Calculated properties

Formula  Space group  Theory  Remark  net spin moment [Bohr magnetons per atom]  experiment
Ge5Te3  #63  r2SCAN+rVV10  -  0.0  -
FeF3  #92  r2SCAN+U  -  0.0  -
SrCO3  #176  r²SCAN  -  0.0  -
ScRh3O6  R-3  r²SCAN  -  0.0  -
Mg6Bi3As  R-3  r²SCAN  -  0.0  -
Sn2Cr2S5  #62  HSE06+D3  -  0.0  -
Mo3Ge2  #150  r²SCAN  -  0.0  -
Pd13Co2Ti2Hf3  #123  GGA-PBEsol  the magnetic order is undecided  0.0  -
MnSr3O4  #47  r²SCAN  the magnetic order is undecided  0.0  -
SnNiO3  #148  r2SCANh  -  0.0  -
Ru2HfSe6  #61  r2SCAN+rVV10  -  0.0  -
InRhSb2  #194  r2SCAN+rVV10  -  0.0  -
VBi2O4  #10  r2SCAN+U+rVV10  -  0.0  -
Mg3NTe2  C2/m  r2SCAN+rVV10  -  0.0  -
MnZr3N5  P63/mmc  r²SCAN  -  0.0  -
RuAu3P3  P21  r2SCAN+rVV10  -  0.0  -
Mn3Sb2  P42/mcm  r²SCAN  -  0.0  -
FeNaO2  #159  r²SCAN  -  0.0  FeNaO2 (R-3m): saturation moment per atom = 1.25 μB (in a saturating field, pulsed-field magnetization to 25 T)
VFe5Ca4O14  #28  r²SCAN  -  0.0  -
AgSbO2(OH)2  P21/c  r2SCAN+rVV10  -  0.0  -
Fe3Mn2Ge  #194  r²SCAN  the magnetic order is undecided  2.4  -
Ti3HfO5  #12  r2SCAN+U  the magnetic order is undecided  0.1  -
Ga2CoMn2  #139  r²SCAN  -  1.3  -
Ca3AsP  #62  r²SCAN  -  0.0  -
FeCuBr4  #112  r2SCAN+U+rVV10  -  0.0  -
BiInNbTe5  P63mc  r2SCAN+rVV10  the magnetic order is undecided  0.1  -
Co6CrTi3Si2  #156  r²SCAN  -  0.5  -
FeMgC2  #194  r²SCAN  -  0.0  -
VPtSbS6  #2  HSE06+D3  -  0.0  -
Zr3Hf4GeO16  #115  HSE  -  0.0  -
MoTi2N4  #65  r²SCAN  -  0.0  -
Zr2AgLiN2S2  #6  r²SCAN  -  0.0  -